Calculated properties

ordered Ge0.5Si0.5C (space group P-6m2, hexagonal) by PBE+D3(BJ) → second-order elastic constant C13 0.24 GPa, second-order elastic constant C33 33.05 GPa, second-order elastic constant C44 9.00 GPa, Poisson's ratio νH in the Hill approximation 0.243
TiTaGe2 (space group R-3m, rhombohedral) by PBE → second-order elastic constant C13 112.6 GPa, second-order elastic constant C33 161.9 GPa, second-order elastic constant C44 96.83 GPa, Poisson's ratio νH in the Hill approximation 0.323, isotropic aggregate VP 4.758 km/s, aggregate shear-wave velocity VS 2.430 km/s
InAl2SbAs2 (space group I-4m2, tetragonal) by PBEsol → second-order elastic constant C13 45.62 GPa, second-order elastic constant C33 87.25 GPa, second-order elastic constant C44 40.24 GPa, Poisson's ratio νH in the Hill approximation 0.278, estimated Vickers hardness (empirical correlation) 4.701 GPa, isotropic aggregate VP 4.708 km/s
CaMg2Bi2 (space group P-3m1, trigonal) by PBEsol → second-order elastic constant C13 21.39 GPa, second-order elastic constant C33 62.67 GPa, second-order elastic constant C44 26.11 GPa, Poisson's ratio νH in the Hill approximation 0.241, isotropic aggregate VP 3.509 km/s, aggregate shear-wave velocity VS 2.051 km/s
Ir2RhPt (space group P4mm) by PBEsol → second-order elastic constant C13 234.8 GPa, second-order elastic constant C33 510.7 GPa, second-order elastic constant C44 194.5 GPa, isotropically averaged Drude plasma energy 7.791 eV, in-plane Drude plasma frequency 8.242 eV, Drude plasma energy ħω_p along the c axis 6.800 eV
L11 PtCu by PBEsol → second-order elastic constant C13 144.2 GPa, second-order elastic constant C33 361.8 GPa, second-order elastic constant C44 62.16 GPa, Poisson's ratio νH in the Hill approximation 0.328, isotropic aggregate VP 4.674 km/s, aggregate shear-wave velocity VS 2.367 km/s
ordered Ta0.5Nb0.5W (space group P4/mmm, tetragonal) by PBEsol → second-order elastic constant C13 186.2 GPa, second-order elastic constant C33 402.4 GPa, second-order elastic constant C44 72.15 GPa, isotropically averaged Drude plasma energy 8.189 eV, in-plane Drude plasma frequency 8.161 eV, Drude plasma energy ħω_p along the c axis 8.243 eV
rutile SnO2 (space group P42/mnm, tetragonal) by PBEsol → second-order elastic constant C13 142.9 GPa, second-order elastic constant C33 402.6 GPa, second-order elastic constant C44 88.78 GPa, Poisson's ratio νH in the Hill approximation 0.302 [lab value: C13 155.5 GPa (single crystal), C33 449.6 GPa (cassiterite (rutile structure), 298 K), C44 103.1 GPa (single crystal, 300 K), Poisson's ratio 0.291 (polycrystal, 293 K)]